Q: What does GGA-PBEsol give for Cd3S2Se [C2/m] (-1.2% biaxial strain in the (001) plane)?
A: The energy relative to the unstrained cell is 2.740 meV/atom and the mean in-plane stress, positive in tension is -1.591 GPa.

Task: estimate the r²SCAN result for zinc-blende AlAs [F-43m] (-3% biaxial strain in the (110) plane).
Answer: volume 22.0 Å³/atom
As measured, unstrained AlAs (F-43m) has a volume of 22.67 Å³/atom (diffraction).